epsilon-FeSi-type NiSi(0 0 1) surface, 4.5 Å thick layer / r2SCAN meta-GGA / mean distance to the nearest neighbour: 2.271 Å / distance between the film's outermost nuclei: 2.818 Å / shortest distance between two atoms: 2.254 Å
Ga(0001) surface (space group R3̄m), 6.1 Å thick layer / r2SCAN meta-GGA / mean distance to the nearest neighbour: 2.505 Å / distance between the film's outermost nuclei: 2.740 Å / shortest distance between two atoms: 2.505 Å
Mg₄Zn₂S₃Te₃ (space group Cm) / GGA-PBEsol / volume: 26.1 Å³/atom
9R Li (space group R-3m), Sc substituting for Li (site 2 of 2), 1 in 48 / GGA-PBEsol / density of states within about 0.4 eV of the Fermi level: 0.524 states/eV per atom
Sc₂InAl₃N₆ (space group P3m1) / GGA-PBE / hole mass (harmonic mean over directions): 0.629 m_e / shear modulus (Hill average): 62.96 GPa / Young's modulus (Hill average): 166.4 GPa / elastic constant C11: 257.7 GPa / elastic constant C12: 106.5 GPa / elastic constant C13: 109.1 GPa
α-V2O5 (space group Pmmn), (010) surface, 11.5 Å film / DFT-LDA / electron affinity: 5.83 eV [experiment: V2O5 (Pmmn): electron affinity = 6.46 eV]
1T-TiSe₂ (space group P3̄m1), neutral Ti interstitial, 27-atom host supercell / PBE+D3(BJ) / largest shift of a host atom: 0.079 Å
KNa₂AsO₄ (space group I4̄2m) / SevenNet-l3i5 (machine-learned potential) / volume: 15.8 Å³/atom
MgZnI4 (space group P2/m), sheet, 2 layers / PET-MAD-S 1.6+D3(BJ) (machine-learned potential) / cleavage energy: 0.23 J/m2
Mo₂Cr₂CN₃ (space group P3m1) / GGA-PBE / density of states within about 0.4 eV of the Fermi level: 0.517 states/eV per atom
CoFe (space group R3̄m) / GGA-PBE / magnetic moment: 2.07 μB/atom [experiment: CoFe (ordered CsCl type, Pm-3m): saturation moment per atom = 2.5 μB (298 K, atomically ordered, approximate value)]
IrO2 (space group P42/mnm), Si substituting for Ir, 1 in 8 / r2SCAN meta-GGA / substitution energy: -4.87 eV
L11 NiCu(112̄0) surface (space group R3̄m), 4.9 Å thick layer / GGA-PBEsol / density of states within about 0.2 eV of the Fermi level: 1.247 states/eV per atom / spin polarisation near the Fermi level: -64.77 %
NbMo3Se8 (space group Pmm2) / r2SCAN+D3(BJ) / lattice constant a: 3.345 Å / lattice constant b: 12.86 Å / lattice constant c: 5.794 Å
InN(112̄0) surface, 7.0 Å thick layer / rev-vdW-DF2 (remark: doubtful: it includes the strain energy of another functional's geometry) / surface energy: 1.55 J/m2
BiSbS₃ (space group Pnma), freestanding sheet, 1 monolayer / HSE06@PBE / ionization potential: 6.19 eV
Zn5Se2Te3 (space group R3m) / PET-MAD-S 1.6+D3(BJ) (machine-learned potential) / bulk modulus: 54 GPa
V₂N(1 1 0) surface (space group I4₁/amd), 5.6 Å thick layer / GGA-PBEsol / density of states within about 0.2 eV of the Fermi level: 1.054 states/eV per atom
Sr₂TiSnO₆ (space group I4/m), neutral vacant Sr site, 30-atom host supercell / GGA-PBE / mean outward shift of the defect site's first shell of neighbours: 0.060 Å / largest shift of a host atom: 0.334 Å
Cs₂LiInCl₆ (space group R3̄m) / vdW-DF / volume: 30.7 Å³/atom [experiment: volume = 28.02 Å³/atom (diffraction)]
MoSi₂, (001)-oriented film, thickness ~8 Å, Ge replacing the outermost Si atoms / GGA-PBEsol / mean distance to the nearest neighbour: 2.597 Å / height between the outermost atoms: 6.622 Å / distance from a replaced site to the nearest atom of the rest of the film: 2.651 Å
Si, neutral single vacancy, 32-site supercell, all Δμ = 0 relative to the elemental phases / modified Tersoff (force field) / formation energy: 2.82 eV [experiment: Si (Fd-3m): vacancy formation energy = 3.95 eV (single crystal, from unified metal diffusion and crystal growth defect data)]
CsCl-type IrAl(1 1 0) surface, 19.0 Å thick layer / DFT-LDA / work function: 5.25 eV
HfTiN(1 0 0) surface (space group Pmn2₁), 6.3 Å thick layer / PET-MAD-S 1.6 (machine-learned potential) / surface energy: 2.61 J/m2
CdSnO3, (0001) film, about 15 Å thick (on the ordered crystal's own axes), with Zn for the outermost Cd / WC / calculated smallest direct gap: 1.586 eV
FeF₂(0 0 1) surface (space group P4₂/mnm), 7.1 Å thick layer / GGA-PBE (remark: not the ground state; doubtful: it includes the strain energy of another functional's geometry) / surface energy: 0.43 J/m2
CSi₂(0 1 0) surface (space group C2/m), 6.5 Å thick layer / GGA-PBE / surface energy: 1.41 J/m2
PbSn₄Se₅(1 1 0) surface (space group I4/mmm), 12.0 Å thick layer / GGA-PBEsol / electron affinity: 3.70 eV
CsKBi2O6 (space group Fm-3m) / PW91 / calculated band gap: 0.00 eV
GeSiO₄(0 0 1) surface (space group P2₁), 21.1 Å thick layer / HSE06@PBE / calculated band gap: 4.79 eV
Si3Ge (space group P-4m2) / DFT-LDA / calculated band gap: 0.22 eV
SnSi₅(1 0 0) surface (space group I4̄m2), 7.9 Å layer with hydrogen surface passivation / DFT-LDA (remark: doubtful: it includes the strain energy of another functional's geometry) / surface energy relative to the bulk and H2 molecules: 0.055 J/m²